First-principles data

| formula | space group | system | experiment | method | remark | volume [Å³ per atom] |
|---|---|---|---|---|---|---|
| CsCl-type NiAl | - | - | volume 11.96 Å³/atom (diffraction) | optB88-vdW | - | 12.3 |
| ordered Ge0.25Si0.75 | P3m1 | - | - | GFN1-xTB (tight binding) | - | 22.6 |
| MoReS4 | P-6m2 | - | - | PBE+D3(BJ) | - | 17.0 |
| Pt2As | P4/nmm | - | - | SevenNet-l3i5 (machine-learned potential) | doubtful: it relaxed to a cell whose proportions differ from the given one's by over 8% | 17.6 |
| ordered Hf0.5Zr0.5O2 | C2/m | - | - | PBE | - | 10.9 |
| TiO2-II | Pbcn | - | TiO2 (P42/mnm): volume 10.39 Å³/atom (300 K, diffraction) | PET-MAD-S 1.6 (machine-learned potential) | - | 10.2 |
| Al4SiO8 | C2/m | at p = 1.5 GPa | - | PBEsol | - | 9.5 |
| HfZr2VN4 | Pmm2 | uniaxial [010] strain of +2.4% | - | PBE | - | 11.5 |